{"formula": "Zr3In2Al", "sg": "#123", "xc": "HSEsol", "mean density of states in a window of roughly ±0.2 eV centred on E_F [states/eV per atom]": 0.506}
{"formula": "ZrGeO4", "sg": "#88", "measured": "volume = 10.41 Å³/atom (diffraction)", "xc": "CHGNet 0.3.0 (machine-learned potential)", "volume [Å³ per atom]": 11}